When AlSb in F-43m, no. 216 (+3% equibiaxial strain in (001), other strain components zero) is calculated with DFT-r2SCAN, the theoretical band gap is 1.4 eV. Measurements on unstrained AlSb (F-43m) find a band gap of 1.6 eV.

We ran DFT-PBEsol on RbFe2O6 in Fd-3m (on the lattice of RbOs2O6) and found that its theoretical band gap is 0.0 eV.

When Ru$_2$Ir$_3$Si$_{10}$ in I4/mmm, no. 139 is calculated with WC, the theoretical band gap is 0.0 eV.

We ran DFT-PBEsol on NaNbO$_3$ in Amm2, no. 38 and found that its theoretical band gap is 2.0 eV. As measured, NaNbO3 (Pbcm) has a band gap of 3.4 eV (approximate typical value).

We ran DFT-r2SCAN on ordered Sn$_{0.5}$Si$_{0.5}$O$_2$ in Cmmm, no. 65 and found that its theoretical band gap is 2.6 eV.

We ran DFT-PBEsol on HoN in Fm-3m, no. 225 and found that its theoretical band gap is 0.0 eV. As measured, HoN (Fm-3m) has a smallest direct gap of 1.48 eV (film, optical spectroscopy).

We ran DFT-HSE06 on TaNb$_2$VO$_{10}$ in P-4, no. 81 (under biaxial strain of -3.6% in the (001) plane) and found that its theoretical band gap is 3.7 eV.

We ran DFT-PBE on Co$_3$NiGe$_4$ in R3, no. 146 and found that its theoretical band gap is 0.0 eV.

We ran HSE06@PBE on CdZn2S2Se in Imm2 and found that its theoretical band gap is 2.3 eV.

When Ba$_2$H$_6$CoO$_6$ in P2$_1$/c, no. 14 (under biaxial strain of +3.6% in the (010) plane) is calculated with DFT-HSE06, the theoretical band gap is 4.5 eV.

We ran DFT-HSE06 on cubic BaZrO$_3$ in Pm-3m, no. 221 and found that its theoretical band gap is 4.7 eV. In the lab, it shows a band gap of 5.02 eV (powder, diffuse reflectance).

When Zn$_3$SO$_2$ in Cmc2$_1$, no. 36 (under biaxial strain of +1.5% in the (001) plane) is calculated with GLLB-SC, the theoretical band gap is 2.7 eV.

We ran DFT-HSE06 on Sr$_2$InTaO$_6$ in P4/mmm, no. 123 (fixed Sr$_2$InVO$_6$ cell) and found that its theoretical band gap is 1.5 eV. Measurements on unstrained Sr2InTaO6 (P21/c) find a band gap of 3.84 eV (powder, diffuse reflectance).

We ran HSEsol on CoSe in P6$_3$/mmc, no. 194 and found that its theoretical band gap is 0.0 eV.

We ran HSE06@PBE on CaI$_2$ in Pnnm, no. 58 and found that its theoretical band gap is 4.6 eV. Experimentally, CaI2 (P-3m1) has a band gap of 6.0 eV.

When ordered Sn$_{0.375}$Si$_{0.625}$ in P-43m, no. 215 (uniaxial strain ε = -1.2% along [111]) is calculated with DFT-PBEsol, the theoretical band gap is 0.4 eV.

We ran DFT-HSE06 on Nb$_2$WHfO$_8$ in C2/m, no. 12 and found that its theoretical band gap is 0.0 eV.

When CuInAsCl in R3m, no. 160 is calculated with r2SCAN+rVV10, the theoretical band gap is 0.0 eV.

When NaCl-type SrO is calculated with GW (G0W0@LDA), the theoretical band gap is 5.3 eV. In the lab, SrO (Fm-3m) shows a band gap of 5.8 eV.

We ran GW (G0W0@PBE) on wurtzite Si$_{0.5}$Ge$_{0.5}$ in P6$_3$mc, no. 186 and found that its theoretical band gap is 0.8 eV. In the lab, Si0.5Ge0.5 (alloy, amorphous) shows an optical gap of 1.43 eV (film, hydrogenated a-Si,Ge:H, about 50 at.% Ge, magnetron sputtered, Tauc plot).

We ran GW (G0W0@PBEsol) on c-Si and found that its theoretical band gap is 1.1 eV. In the lab, it shows a band gap of 1.11 eV (300 K).

When cubic SrTiO$_3$ in Pm-3m, no. 221 is calculated with PBE0, the theoretical band gap is 4.0 eV. When SrTiO3 (Pm-3m) is measured, the band gap is 3.25 eV (perovskite, indirect).

We ran LAK on KLaPt$_2$Sb$_2$ in Pmm2, no. 25 (under biaxial strain of -1.5% in the (001) plane) and found that its theoretical band gap is 0.0 eV.

We ran optB88-vdW on NbZr$_3$Si$_2$Ge$_2$ in Pm, no. 6 and found that its theoretical band gap is 0.0 eV.

When NbSi2C3 in P3m1 (-2.4% biaxial strain in the (11-20) plane) is calculated with DFT (LDA), the theoretical band gap is 0.0 eV.

We ran PBE0 on TiHfO4 in Cmmm (on the lattice of SnHfO4) and found that its theoretical band gap is 4.1 eV. In the lab, TiHfO4 (orthorhombic, Pbcn) shows an optical gap of 3.42 eV (film, annealed, indirect allowed transition, XPS Hf:Ti 0.38:0.62, optical absorption).

We ran PBEsol0 on K$_5$CuSb$_2$ in R-3m, no. 166 (+2.4% equibiaxial strain in (0001), other strain components zero) and found that its theoretical band gap is 1.9 eV.

We ran DFT-r2SCAN on LiBiO$_2$ in R-3m, no. 166 and found that its theoretical band gap is 1.5 eV.

When HfZrWMo$_3$ in R3m, no. 160 (under biaxial strain of +3% in the (0001) plane) is calculated with optB86b-vdW, the theoretical band gap is 0.0 eV.

When Cu$_2$MgWO$_6$ in R3, no. 146 is calculated with DFT-PBEsol, the theoretical band gap is 0.0 eV.

We ran DFT-PBEsol on LiVF$_3$ in R-3, no. 148 and found that its theoretical band gap is 2.0 eV.

When ordered W$_{0.25}$Mo$_{0.75}$S$_2$ in Pmm2, no. 25 is calculated with HSE06@PBE, the theoretical band gap is 1.4 eV.